Computed values

Q: What does PBEsol give for Fe3CoB2 [Fmm2] (remark: without LO-TO splitting)?
A: The highest optical phonon frequency at Γ is 581 cm⁻¹.

Task: estimate the r2SCAN result for CaCd2Al2Se6 [P1] (at the lattice parameters of CaMg2Al2Se6) (remark: without LO-TO splitting).
Answer: highest optical phonon frequency at Γ 393 cm⁻¹

Q: What does r2SCAN give for CaSnF6 [C2/m] (remark: without LO-TO splitting)?
A: The highest optical phonon frequency at Γ is 629 cm⁻¹.

Q: What does PBEsol give for CsNaPH [P3m1] (remark: without LO-TO splitting)?
A: The highest optical phonon frequency at Γ is 2161 cm⁻¹.

Task: estimate the r2SCAN result for NbIrCo2 [P4/mmm] (remark: without LO-TO splitting).
Answer: highest optical phonon frequency at Γ 241 cm⁻¹

Q: What does PBEsol give for AgRhSe2 [R3m] (remark: without LO-TO splitting)?
A: The highest optical phonon frequency at Γ is 256 cm⁻¹.

Task: estimate the LDA result for Rb3OI [Pm-3m] (remark: without LO-TO splitting).
Answer: highest optical phonon frequency at Γ 181 cm⁻¹

Task: estimate the r2SCAN result for GeSi9C2 [Pmm2] (+2.4% uniaxial strain along [100], other dimensions held) (remark: without LO-TO splitting).
Answer: highest optical phonon frequency at Γ 616 cm⁻¹

Task: estimate the HSE06+D3(BJ) result for TaPdTe3S [P3m1] (remark: without LO-TO splitting).
Answer: highest optical phonon frequency at Γ 309 cm⁻¹

Task: estimate the HSE06 result for Ta5Fe [P4/mmm] (+2.4% biaxial strain in the (100) plane, other dimensions held) (remark: without LO-TO splitting).
Answer: highest optical phonon frequency at Γ 193 cm⁻¹

Task: estimate the LDA result for InSnP [F-43m] (remark: doubtful; without LO-TO splitting).
Answer: highest optical phonon frequency at Γ 104 cm⁻¹

Q: What does r2SCAN give for GaAl2As3 [Immm] (remark: without LO-TO splitting)?
A: The highest optical phonon frequency at Γ is 239 cm⁻¹.

Q: What does vdW-DF2 give for ordered SnS0.4Te0.6 [Cm] (biaxial ε_∥ = +2%, (001) plane) (remark: doubtful: it relaxed to a cell whose proportions differ from the given one's by over 8%; without LO-TO splitting)?
A: The highest optical phonon frequency at Γ is 208 cm⁻¹.

Task: estimate the r2SCAN result for Ti3Sn [Pm-3m] (+1% [111] uniaxial strain) (remark: without LO-TO splitting).
Answer: highest optical phonon frequency at Γ 252 cm⁻¹

Task: estimate the HSE06 result for Hg2MgZn3S6 [Cm] (shear strain of +4.5% between the [001] and [010] directions) (remark: without LO-TO splitting).
Answer: highest optical phonon frequency at Γ 357 cm⁻¹

Q: What does PBEsol give for Mg2NiAl3 [P63/mmc] (remark: without LO-TO splitting)?
A: The highest optical phonon frequency at Γ is 470 cm⁻¹.

Task: estimate the PBEsol result for hexagonal-diamond germanium (remark: without LO-TO splitting).
Answer: highest optical phonon frequency at Γ 288 cm⁻¹
As measured, Ge (P63/mmc) has a highest zone-centre phonon of 299 cm⁻¹ (4-layer polytype, powder, Raman).

Task: estimate the MACE-MPA-0 (machine-learned potential) result for Ca2MnN2 [C2/m] (remark: without LO-TO splitting).
Answer: highest optical phonon frequency at Γ 563 cm⁻¹

Q: What does PET-MAD-S 1.6 (machine-learned potential) give for In6PBi4Sb [P3m1] (remark: without LO-TO splitting)?
A: The highest optical phonon frequency at Γ is 290 cm⁻¹.

Task: estimate the HSE06 result for Ag3Pd [I4/mmm] (on the lattice of Ag3Cu) (remark: without LO-TO splitting).
Answer: highest optical phonon frequency at Γ 186 cm⁻¹

Q: What does PET-MAD-S 1.6 (machine-learned potential) give for InGa2P2As [I-4m2] (under an applied pressure of 1 GPa) (remark: without LO-TO splitting)?
A: The highest optical phonon frequency at Γ is 349 cm⁻¹.

Q: What does r2SCAN give for Sr2NH (strontium nitride hydride) [P-3m1] (remark: without LO-TO splitting)?
A: The highest optical phonon frequency at Γ is 731 cm⁻¹.

Q: What does SevenNet-0 (machine-learned potential) give for La5YO9 [P31m] (remark: without LO-TO splitting)?
A: The highest optical phonon frequency at Γ is 485 cm⁻¹.

Q: What does HSE06 give for wurtzite-kesterite silver zinc tin sulfide (biaxial ε_∥ = +0.75%, (001) plane) (remark: without LO-TO splitting)?
A: The highest optical phonon frequency at Γ is 356 cm⁻¹.